Simulation summary

## Ga2Al3N4P (I-4m2), C substituting for N (next to 4 Al), 1 in 20
r2SCAN+D3(BJ)-ATM results
calculated widest gap near the Fermi level: 0.246 eV
calculated gap between filled and empty levels: 0.000 eV

## triclinic Cd3Pb3S5Se (P1), neutral vacant S site (site 4 of 5), supercell size: 24 atoms
HSE06 results
calculated widest gap near the Fermi level: 0.985 eV
calculated gap between filled and empty levels: 0.985 eV

## ZrCuSiAs-type ZnLaAsO, Sb substitutional on As, 12.5% Sb doping
DD-r2SCANH results
calculated widest gap near the Fermi level: 1.406 eV
calculated gap between filled and empty levels: 1.406 eV
lab value: undoped ZnLaAsO (P4/nmm): optical gap = 1.5 eV (direct allowed; weak absorption tail below 3 eV, assigned with bulk data and calculations, optical absorption)

## orthorhombic LiCN (lithium cyanide) (Pnma)
HISS results
calculated widest gap near the Fermi level: 8.303 eV
calculated gap between filled and empty levels: 8.303 eV

## Rb2Cu2TiS4 (P42/mcm), Hf substituting for Ti, 1 in 4
GW (G0W0@r2SCAN) results
calculated widest gap near the Fermi level: 2.971 eV
calculated gap between filled and empty levels: 2.971 eV
lab value: undoped Rb2Cu2TiS4 (P42/mcm): band gap = 2.19 eV (optical absorption)

## rhombohedral Zn3CdSeTe3 (R3m), Bi substitutional on Te (site 3 of 3), sublattice concentration 1/12
RS-DDH results
remark: doubtful: a missing or small moment may come from starting with too little spin, or none
calculated widest gap near the Fermi level: 0.745 eV
calculated gap between filled and empty levels: 0.000 eV
net spin moment of the cell: 0.000 μB
largest spin moment on one atom: 0.000 μB

## monoclinic Ca3Sb2S4Te2 (C2/m)
HSE06+D3(BJ) results
calculated widest gap near the Fermi level: 1.564 eV
calculated gap between filled and empty levels: 1.564 eV

## LiFeTi2O6 (R3), neutral Li-on-Ti antisite (6-fold site), 40-atom cell
HSE06 results
remark: not the ground state; doubtful
calculated widest gap near the Fermi level: 1.060 eV